formula, space group, system, theory, remark, result, measured
Na2Pd3O4, Immm, -, PBEsol, -, calculated minimum vertical band gap 0.375 eV, -
Al1 Hf1 Zr2, P4/mmm, -, HSE06, -, bulk modulus 105 GPa, -
C6 Cr1 Mo1 Si4, P3m1, -, PET-OMat-S (machine-learned potential), -, average volume per atom 11 A^3/atom, -
BaPdTe, F-43m, -, LAK, -, effective mass of electrons 0.14 m0, -
Ca1 O8 Sb2 Sn1, Cmmm, -, MACE-MPA-0 (machine-learned potential), -, formation enthalpy -1.9 eV/atom, -
ordered In₀.₅Ga₀.₅Sn, P4/mmm, -, r2SCAN, -, ρ0λ within the basal plane 7.333 10⁻¹⁶ Ω m²; product of resistivity and electron mean free path along the c direction 8.619 10⁻¹⁶ Ω m², -
InGeTe2, R-3m, +1% uniaxial strain along [1-100], PET-OMat-S (machine-learned potential), -, average volume per atom 29 A^3/atom, -
L12 CrPd₃, Pm3̄m, -1.5% strain applied along the [001] axis, LDA, -, "electronic DOS in a window of about ±0.4 eV centered on the Fermi energy 1.128 states/eV per atom; largest single-site spin moment (m_max) 2.701 Bohr magnetons; strain energy per atom 1.390 meV atom⁻¹; σ (uniaxial, tension positive) -2.194 GPa", -
half-Heusler CuMgBi, -, under 3 GPa pressure, PET-OMAD-S (machine-learned potential), -, frequency of the lowest Γ-point optical mode (negative values denote imaginary frequencies) 153.6 1/cm, -
Ba1 Br1 Ca1 P1, R3m, -, r2SCAN, -, "frequency of the lowest Γ-point optical mode (negative values denote imaginary frequencies) 67.19 1/cm; κl,avg (300 K) 1.432 W/(m·K); in-plane (⊥ c) lattice thermal conductivity at room temperature 1.669 W/(m·K); phonon thermal conductivity along the c-axis at room temperature 0.959 W/(m·K); average lattice thermal conductivity of the isotopically pure crystal at room temperature 1.439 W/(m·K)", -
Ga1 Ir2 Zr1, I4/mmm, with the lattice vectors of TiIr₂Ga, r2SCAN, -, electronic DOS in a window of about ±0.2 eV centered on the Fermi energy 0.206 states/eV per atom; ⟨vF⟩ 9.145 10⁵ m/s, -
Ir3 Ru3 V2, P6̄m2, -, HSE12s, -, calculated band gap 0.0 eV, -
Al5 Ru1, Pmmm, -, HSE06, -, electronic DOS in a window of about ±0.2 eV centered on the Fermi energy 0.292 states/eV per atom, -
B2 Nb1 Ti2, P4/mbm, -, HSE06, -, electronic DOS in a window of about ±0.2 eV centered on the Fermi energy 0.581 states/eV per atom, -
ordered BaAs₀.₂₅P₂.₇₅, P1, -, PBEsol+D3(BJ), -, average volume per atom 23 A^3/atom, -
Al3 Au1 Ca3 Ge2, P6̄2m, -, PET-OMat-S (machine-learned potential), -, average volume per atom 21 A^3/atom, -
Sc2CF2, R-3m, -, r²SCAN+D3(BJ), -, frequency of the lowest Γ-point optical mode (negative values denote imaginary frequencies) 175.7 1/cm, -
As1 Bi2 Mg4 O12 P1, Amm2, -, r2SCAN, -, average volume per atom 13 A^3/atom, -
Sr3CuAg2As3, R32, at 2 GPa, r²SCAN+D4, -, electronic DOS in a window of about ±0.2 eV centered on the Fermi energy 0.131 states/eV per atom, -
ordered Ga₀.₂₅Al₀.₇₅As, P3m1, -, PET-OMAD-S (machine-learned potential), -, average volume per atom 23 A^3/atom, -
Cd2 O8 Sn3, C2/m, -, vdW-DF2, -, effective mass of electrons 0.16 m0, -
InGa2Al2N5, R3m, -, HSE06, -, calculated band gap 2.1 eV, -
Zr2Co3Al, R-3m, -, MS-B86bl, -, electronic DOS in a window of about ±0.2 eV centered on the Fermi energy 0.790 states/eV per atom, -
MgZn3S3Se, Amm2, "-3% biaxial strain in the (001) plane, other dimensions held", PBEsol, -, static k value 8, -
Al1 Cu1 Pd1 Rh1, F4̄3m, under 12 GPa pressure, optB88-vdW, without LO-TO splitting, highest Γ-point phonon frequency 301 1/cm, -
ordered Ga₀.₄Al₀.₆P, Cm, with the lattice vectors of Ga₂Al₃As₅, HSE06, -, calculated minimum vertical band gap 2.509 eV, -
ordered SnS₁.₅Se₀.₅, P1̄, biaxially strained by -0.8% in the (100) plane, r²SCAN+D3(BJ), -, lattice constant a 6.517 Å; b-axis lattice constant 7.339 Å; length of lattice vector c 7.340 Å; ρ 4.772 g/cc; mean distance to the closest neighbouring atom 2.584 Å; minimum first-shell distance around Se 2.675 Å, -
Sb2 Se2 Te1, R3̄m, under 6 GPa pressure, r²SCAN+D3(BJ), -, lattice constant a 4.001 Å; length of lattice vector c 27.77 Å; ρ 6.846 g/cc; mean distance to the closest neighbouring atom 2.821 Å; minimum first-shell distance around Te 3.062 Å; distance from Te to its farthest first-shell neighbor 3.062 Å, "Sb2 Se2 Te1 (tetradymite type, R-3m) at ambient pressure: a = 4.105 Å"
Au2 Ba1 Ga1 Ge1, I4̄m2, biaxially strained by -1.5% in the (110) plane, SevenNet-0 (machine-learned potential), -, "strain energy per atom 2.011 meV atom⁻¹; average in-plane normal stress (+ tensile, − compressive) -0.896 GPa", -
AlBP2, Pmn21, +0.75% uniaxial strain along [100], r2SCAN, -, "strain energy per atom 0.552 meV atom⁻¹; σ (uniaxial, tension positive) 1.557 GPa", -
As1 Bi2 Ga1 In2, Imm2, with the lattice vectors of In₂GaAsSb₂, HSE06, -, electronic DOS in a window of about ±0.2 eV centered on the Fermi energy 0.021 states/eV per atom, -
SiP, P-3m1, +1% biaxial strain in the (0001) plane, revM06, -, calculated minimum vertical band gap 3.886 eV, unstrained SiP (Cmc21): band gap = 1.71 eV